1. Pt3Sn4(001) surface (C2/m, No. 12), 16.2 Å thin film: GGA-PBEsol DOS within ~0.2 eV of EF 0.442 states/eV per atom
2. La2ZnIn(110) surface (P4/mmm, No. 123), 10.6 Å thin film: HSE06 (remark: doubtful: it includes the strain energy of another functional's geometry) surface formation energy 0.82 J/m2
3. ordered GaTe0.25Se0.25S0.5, substitutional Sb on the Se site in a sheet, site fraction 1/4: r²SCAN net spin magnetic moment per cell 1 Bohr magnetons, maximum atom-resolved spin moment 0.217 Bohr magnetons
4. ordered CuZn0.5Hg1.5BSe4 (C2, No. 5): r²SCAN (remark: doubtful: the gap is so narrow that the bands may be inverted) directionally averaged hole effective mass (harmonic mean) 0.129 m_e
5. CaPt3Cu2 (P6/mmm, No. 191), neutral vacant Cu site, supercell of 36 atoms: r2SCAN+D3(BJ) DOS within ~0.4 eV of EF 0.550 states/eV per atom
6. TaIr3 (R-3m, No. 166), substitutional Nb on the Ta site (site 1 of 2), site fraction 1/12: r2SCAN+SOC substitutional energy 0.28 eV
7. SrPb3 (Pm-3m, No. 221): HSE06 calculated band gap Eg 0.00 eV [measured: band gap 0 eV (a metal, no gap)]
8. Ca3Pd2Sn3 (C2/m), (010) surface, 11.5 Å film: HSE06 (remark: doubtful: it includes the strain energy of another functional's geometry) surface formation energy 1.13 J/m2